Simulation summary

At the HSE06 level, W on the Mo site (W_Mo) in monoclinic MoYN₃ [C2/c] (1 in 8) shows a calculated widest gap near the Fermi level of 3.028 eV and a calculated gap between filled and empty levels of 3.028 eV. According to r2SCAN, O on the C site (O_C) (site 3 of 3) in 6H-silicon carbide [P6₃mc] (1 in 24) (remark: doubtful: the cell, or its vacuum, may be too small for this result) has a calculated widest gap near the Fermi level of 0.608 eV and a calculated gap between filled and empty levels of 0.608 eV. Measurements on undoped SiC (6H, P63mc) find a band gap of 3.0 eV (300 K). According to HSE06, rhombohedral Cd₈LuS₉ [R3m] (far pair) has a calculated widest gap near the Fermi level of 2.205 eV and a calculated gap between filled and empty levels of 0.000 eV. At the HSE06 level, RbC2O2 [P-1] shows a calculated widest gap near the Fermi level of 4.212 eV and a calculated gap between filled and empty levels of 4.212 eV. At the DD-RSH-CAM level, Mg substituting for Al (next to 4 P) in InAl3P3Sb [R3m] (1 in 12) (remark: doubtful) shows a calculated widest gap near the Fermi level of 0.887 eV, a net spin moment of the cell of 0.000 μB and a largest spin moment on one atom of 0.000 μB. According to r2SCAN, a neutral K-on-Rb antisite in RbKMg2Bi2 [P4mm] (24-atom cell) has a calculated widest gap near the Fermi level of 0.871 eV and a calculated gap between filled and empty levels of 0.871 eV. According to HSE06, Al on the Ge site (Al_Ge) in monoclinic Ti₂GeO₆ [C2/c] (1 in 4) has a calculated widest gap near the Fermi level of 4.630 eV, a calculated gap between filled and empty levels of 0.345 eV, a net spin moment of the cell of 1 μB and a largest spin moment on one atom of 0.282 μB. At the RS-DDH level, a neutral Se-site vacancy (V_Se) (site 1 of 2) in tetragonal Cu₂ScYO₂Se₂ [P4mm] (32-atom cell) shows a calculated widest gap near the Fermi level of 1.623 eV and a calculated gap between filled and empty levels of 1.623 eV. At the HSE06 level, monoclinic BaSe₃ (barium triselenide) [Pc] shows a calculated widest gap near the Fermi level of 1.474 eV and a calculated gap between filled and empty levels of 1.474 eV. Measurements on BaSe3 (P-421m) find a band gap of 1.6 eV (powder, optical absorption edge). According to HISS, rhombohedral SnSrNa₂I₆ [R3] has a calculated widest gap near the Fermi level of 3.974 eV and a calculated gap between filled and empty levels of 3.974 eV. According to HSE06, Pb on the Cu site (Pb_Cu) in tetragonal Cu₂BaO₂ [I4₁/amd] (1 in 12) (remark: doubtful) has a calculated widest gap near the Fermi level of 0.837 eV, a net spin moment of the cell of 0.000 μB and a largest spin moment on one atom of 0.000 μB. At the HSEsol level, Nb on the vanadium site (Nb_V) (site 1 of 2) in monoclinic V₃Zn₂O₈ [C2/m] (1 in 6) shows a calculated widest gap near the Fermi level of 1.894 eV, a calculated gap between filled and empty levels of 1.894 eV, a net spin moment of the cell of 2 μB and a largest spin moment on one atom of 1.609 μB.